beta-gallium selenide, under biaxial strain of -1.5% in the (0001) plane by r²SCAN0 → calculated energy band gap 2.82 eV; vs experimental value: unstrained GaSe (P63/mmc): band gap 2.0 eV
Sm2Fe8Co13B6 (Fm-3m) by PBE → mean atomic volume 10.8 Å3/atom
LiAg7O4 (C2/m), +3% biaxial strain in the (100) plane, other dimensions held by SevenNet-l3i5+D3(BJ) (machine-learned potential) (remark: doubtful: it relaxed to a cell whose proportions differ from the given one's by over 8%) → energy difference ΔE with respect to the unstrained lattice 14.42 meV atom⁻¹, average in-plane stress (σ_xx + σ_yy)/2 (tensile > 0) 4.225 GPa
LuNiFeO4 (R3m), -3% biaxial strain in the (0001) plane by PBE → magnetic moment 0.68 μB/atom
ordered Bi2S1.5Te1.5, 2D sheet, strained +0.8% along both in-plane axes by PBEsol → electron band mass 0.12 m_0
scandium indium oxide ScInO3 (P63/mmc) by PBE → calculated energy band gap 2.39 eV
aluminum vanadium carbide AlVC2 (P3m1), under biaxial strain of -1% in the (0001) plane by PET-OMat-S (machine-learned potential) → mean atomic volume 11.2 Å3/atom
ZnIn2Se4 (I-4), +1.5% biaxial strain in the (001) plane by r²SCAN → energy difference ΔE with respect to the unstrained lattice 1.898 meV atom⁻¹, average in-plane stress (σ_xx + σ_yy)/2 (tensile > 0) 0.720 GPa
tantalum molybdenum sulfide TaMoS4 (P-6m2), with the lattice vectors of TaMoSe4 by LDA → N(E) within ~0.2 eV of E_F 0.420 states/eV per atom
ordered W0.75Mo0.25S1.75Se0.25 (P3m1), under biaxial strain of +2% in the (0001) plane by MACE-MPA-0+D3(BJ) (machine-learned potential) → mean atomic volume 18.8 Å3/atom
ordered Ba0.5Ca0.5Pd2P2 (I4/mmm) by PBEsol → formation enthalpy -0.83 eV/atom
tantalum silicide TaSi (Cmmm) by PBEsol → N(E) within ~0.2 eV of E_F 0.408 states/eV per atom, average band velocity magnitude at E_F 8.354 10⁵ m/s, G_H 92.12 GPa, VRH Young's modulus 238.5 GPa
CuS (copper(II) sulfide) (F-43m) by r²SCAN (remark: doubtful: it includes the strain energy of another functional's geometry) → total energy with respect to the P63/mmc structure 15.44 meV atom⁻¹
Sn2S2SeTe (P3m1), +1.5% biaxial strain in the (0001) plane, other dimensions held by PBE+D3(BJ) → N(E) within ~0.2 eV of E_F 0.240 states/eV per atom, energy difference ΔE with respect to the unstrained lattice 3.896 meV atom⁻¹, average in-plane stress (σ_xx + σ_yy)/2 (tensile > 0) 1.718 GPa
MnN (manganese mononitride) (P63mc), under biaxial strain of +2% in the (0001) plane by CHGNet 0.3.0 (machine-learned potential) → energy difference ΔE with respect to the unstrained lattice 0.281 meV atom⁻¹, average in-plane stress (σ_xx + σ_yy)/2 (tensile > 0) -0.363 GPa
titanium iridium silicide Ti3IrSi4 (Pm), under biaxial strain of +1.6% in the (001) plane by r²SCAN+rVV10 → N(E) within ~0.2 eV of E_F 0.474 states/eV per atom